{"compound": "ScVCr2O6", "space_group": "R3", "method": "DFT (r2SCAN)", "remark": "not the ground state", "optical absorption threshold at 10 per micron [eV]": 2.433, "reflectivity R(λ = 589 nm) [%]": 19.97, "index of refraction at 589 nm": 2.551, "extinction coefficient at 589 nm": 0.373, "index of refraction at 193 nm": 2.321, "extinction coefficient at 193 nm": 1.355}
{"compound": "TaRuCuPt", "space_group": "Pmmm", "method": "DFT (PBEsol)", "volume [Å³/atom]": 14.2}
{"compound": "Cu6Fe2SnS8", "space_group": "P-4m2", "system": "+3% biaxial strain in the (001) plane", "method": "DFT (PBEsol)", "remark": "not the ground state", "DOS within ~0.4 eV of E_F [states/eV per atom]": 0.471, "spin polarization around the Fermi energy [%]": 21.33, "maximum atom-resolved spin moment [Bohr magnetons]": 2.066, "energy relative to the unstrained structure [meV atom⁻¹]": 10.27, "average in-plane stress (tensile positive) [GPa]": 3.128}
{"compound": "NiNbGe2", "space_group": "P4/nmm", "system": "spins ferromagnetic", "method": "DFT (r2SCAN)", "magnetic moment per atom [μ_B/atom]": 0.13}
{"compound": "Zr2SC MAX phase", "method": "PET-MAD-S 1.6 (machine-learned potential)", "formation energy per atom [eV/atom]": -1.60}
{"compound": "Ba2RuFeO6", "space_group": "Fm-3m", "method": "PET-OMat-S (machine-learned potential)", "volume [Å³/atom]": 13.3}
{"compound": "Pb2CuWO6", "space_group": "Fm-3m", "system": "on the lattice of Pb2MnWO6", "method": "TASK", "DOS within ~0.2 eV of E_F [states/eV per atom]": 0.216, "spin polarization around the Fermi energy [%]": -100, "maximum atom-resolved spin moment [Bohr magnetons]": 0.705}
{"compound": "LuRu2BP", "space_group": "Cmcm", "method": "hybrid DFT (HSE06)", "formation energy per atom [eV/atom]": -0.84}
{"compound": "Mn2Co5Pt", "space_group": "P4mm", "system": "+3% biaxial strain in the (110) plane", "method": "DFT (PBEsol)", "unit-cell edge length a [Å]": 2.732, "c [Å]": 12.88, "calculated density [g/cc]": 10.38, "mean NN distance [Å]": 2.427, "min. Mn–1NN distance [Å]": 2.419, "longest Mn–neighbour distance in the first coordination sphere [Å]": 3.096}
{"compound": "HfIr7", "space_group": "Fm-3m", "method": "DFT (PBEsol)", "Poisson's ratio ν_H in the Hill approximation": 0.254, "v_L (polycrystal) [km/s]": 5.318, "v_t (polycrystal) [km/s]": 3.053, "θ_D^el [K]": 413.7}
{"compound": "MnRhCoGe", "space_group": "F-43m", "method": "DFT (PBEsol)", "formation energy per atom [eV/atom]": -0.31}
{"compound": "Bi8Te3", "space_group": "R-3m", "system": "-1.5% biaxial strain in the (0001) plane", "method": "mBEEF", "volume [Å³/atom]": 34.1}
{"compound": "ordered Zr0.5Ti0.5Co", "space_group": "P42/mmc", "method": "EAM (force field)", "G_Hill [GPa]": 39.90, "VRH Young's modulus [GPa]": 108.7, "ω_max(Γ) of the simulation cell [1/cm]": 292.5, "total energy with respect to the Fm-3m-ordered phase [meV atom⁻¹]": 9.642, "Poisson's ratio ν_H in the Hill approximation": 0.362, "v_L (polycrystal) [km/s]": 5.109}
{"compound": "CeIrAl4Si2", "space_group": "P4/mmm", "method": "DFT (r2SCAN)", "calculated band gap [eV]": 0.00, "measured": "band gap 0 eV (a metal, no gap)"}
{"compound": "Y2Si2O7", "space_group": "P21/m", "system": "+1% biaxial strain in the (010) plane, other dimensions held", "method": "DFT (PBEsol)", "CBM effective mass [m_0]": 0.47}
{"compound": "NbSi2O6", "space_group": "P-31m", "system": "-0.75% uniaxial strain along [0001]", "method": "r2SCAN+rVV10", "DOS within ~0.2 eV of E_F [states/eV per atom]": 0.616}